Computed values

Within PET-OMat-S (machine-learned potential), BiSn4Nb4Sb3 in I4mm is found to have a c44 of 67.00 GPa, a ν_VRH of 0.247, a polycrystalline longitudinal sound velocity of 4.588 km/s, a transverse wave speed cT in a polycrystalline solid of 2.658 km/s and a Debye temperature from elastic constants of 310.7 K.

Ge8H24N6NiO4 in P-1 was studied in LDA+U (remark: doubtful), where its electron effective mass equals 3.47 m₀.

Within MS0, AuLuSi in P-6m2 (+1.5% uniaxial strain along [0001]) is found to have a calculated band-gap energy of 0.00 eV.

NiCoMo2Si2 in F-43m was studied in optPBE-vdW (remark: doubtful: it includes the strain energy of another functional's geometry), where its E_form equals -0.04 eV/atom.

NiPtCoFe3 in P4mm was studied in rMS-RPBEl, where its density of states N(E) averaged over approximately EF ± 0.2 eV equals 0.919 states/eV per atom, its spin polarization near the Fermi level equals -70.93 % and its largest on-site spin moment equals 3.012 Bohr magnetons.

Pb2SnZn6Sc6 in C2/m was studied in mBEEF, where its density of states N(E) averaged over approximately EF ± 0.4 eV equals 0.696 states/eV per atom.

C5H5BO4 in P21/c (+1.2% biaxial strain in the (001) plane) was studied in r²SCAN+D3(BJ), where its electron effective mass equals 5.62 m₀.

Within B3LYP, InAl2GaAs2Bi2 in Cm is found to have a calculated band-gap energy of 0.40 eV.

AlAuTi in P6_3/mmc (+1.5% biaxial strain in the (10-10) plane, other dimensions held) was studied in r²SCAN, where its density of states N(E) averaged over approximately EF ± 0.2 eV equals 0.892 states/eV per atom, its total energy per atom referenced to zero strain equals 7.038 meV/atom and its average in-plane stress (tensile positive) equals 4.419 GPa.

Within r²SCAN-L, CaAgSe2 in P4/mmm is found to have an E_form of -1.09 eV/atom.

Experimentally, unstrained InNi3 (P63/mmc) has a band gap of 0 eV (a metal, no gap). Within HISS, InNi3 in Pm-3m (+3.6% shear strain between [110] and [001]) is found to have a calculated band-gap energy of 0.00 eV.

Within GGA-PBEsol, Al7Ni2Mn2 in C2/m is found to have a density of states N(E) averaged over approximately EF ± 0.4 eV of 0.461 states/eV per atom.